Calculated properties

Compound	Symmetry	Method	Remark	Result	expt.
interface between Co(0001) and Pb-ended PbTiO₃(100) (tetragonal perovskite type)	-	r2SCAN+rVV10 with HSE06 band edges	-	electron barrier 1.02 eV	-
TeO₃	Cmcm, No. 63	HSE06 hybrid DFT	-	theoretical band gap 2.69 eV	TeO3 (VF3-type rhombohedral (phase I, beta-TeO3), R-3c): band gap 3.25 eV (powder)
Fm-3m RbBr(100) on Fm-3m CaO(100), fit 2	-	r2SCAN+rVV10 with HSE06 band edges	-	valence offset (film less substrate) -1.51 eV; conduction offset (film less substrate) -1.46 eV	-
4H-CdBr₂(0001) [4H polytype] covered by tetragonal SnF₄(001)	-	r2SCAN+rVV10 with HSE06 band edges	-	valence offset (film less substrate) -4.68 eV; conduction offset (film less substrate) -3.03 eV	-
monoclinic ZrTe₃(001)/cubic Ge(110) stack, fit 2	-	r2SCAN+rVV10	this method failed a lab check: work of separation	work of separation 0.513 J/m²	-
Zr5Si4	P41212	r2SCAN meta-GGA	-	magnetic moment 0.00 μB/atom	-
Fm-3m BaSe(100) on P3121 GeO2(10-11)	-	r2SCAN+rVV10 with HSE06 band edges	-	valence offset (film less substrate) 2.81 eV; conduction offset (film less substrate) 0.0463 eV	-
fcc Au(111)/rhombohedral NaYS₂(0001) stack	-	r2SCAN+rVV10	-	shortest distance across 2.90 Å; interface dipole 1.96 eV	-